Cs4FeO4 (P21/c) by r2SCAN+U => mean atomic volume 24 Å³ per atom
La3AuO (Pnma, orthorhombic) by r2SCAN+rVV10 => mean atomic volume 25 Å³ per atom
YScIr2 (Fm-3m) by r2SCAN => mean atomic volume 18 Å³ per atom
Fr2CaSnCl6 (Fm-3m, cubic) by r2SCAN+rVV10 => mean atomic volume 33 Å³ per atom
silver pyrosilicate (Ag6Si2O7) (C2/m, monoclinic) by r2SCAN => mean atomic volume 14 Å³ per atom [observed: volume 14.11 Å³/atom (diffraction)]
AlOF (P41212) by r2SCAN => mean atomic volume 10 Å³ per atom
FePd12In3 (P4/mmm, tetragonal) by r2SCAN => mean atomic volume 16 Å³ per atom
C12H8CdCl2N2 (C2/c, monoclinic) by r2SCAN+rVV10 => mean atomic volume 12 Å³ per atom